DFT-PBEsol predicts that Cr₃BN in Cmcm has a volume of 8.8 Å³ per atom.
r²SCAN+rVV10 predicts that rhombohedral antimony selenide in R3̄m has a volume of 27.2 Å³ per atom. Experimentally, Sb2Se3 (Pnma) has a volume of 27.09 Å³/atom (diffraction).
r²SCAN+rVV10 predicts that K₂O₂ (potassium peroxide) in Cmce has a density of 2.48 g/cm³ and a cohesive energy of 3.11 eV/atom. As measured, K2O2 (Cmce) has a density of 2.4 g/cm³.
DFT-HSE06 predicts that Ba3Ti2O7 in Fmm2 has a calculated band gap of 3.88 eV.
G₀W₀@r²SCAN gives CdCa₂P₂ in Cmc2₁ a least direct gap by G0W0 from r2SCAN of 2.31 eV and an excess of the least direct gap over the band gap by G0W0 from r2SCAN of 0.00 eV. Experiment gives it an optical gap of 1.98 eV (at an unstated temperature, by optical measurements).
DFT-r2SCAN predicts that GaCaLiN₂ in P2₁/c has a formation energy of -0.87 eV per atom.
r²SCAN+rVV10 gives AgKO₂ in Cmcm a density of 4.16 g/cm³, an energy above competing phases of 27 meV/atom and a cohesive energy of 3.24 eV/atom.
scattering in proportion to the density of states in r²SCAN predicts that LiPN2 in I-42d (temperature: 300, doping: 19) has a Seebeck coefficient with 10¹⁹ electrons per cm³ at 300 K, with scattering in proportion to the density of states of -160 μV/K and a Seebeck coefficient with 10¹⁹ holes per cm³ at 300 K, with scattering in proportion to the density of states of 395 μV/K.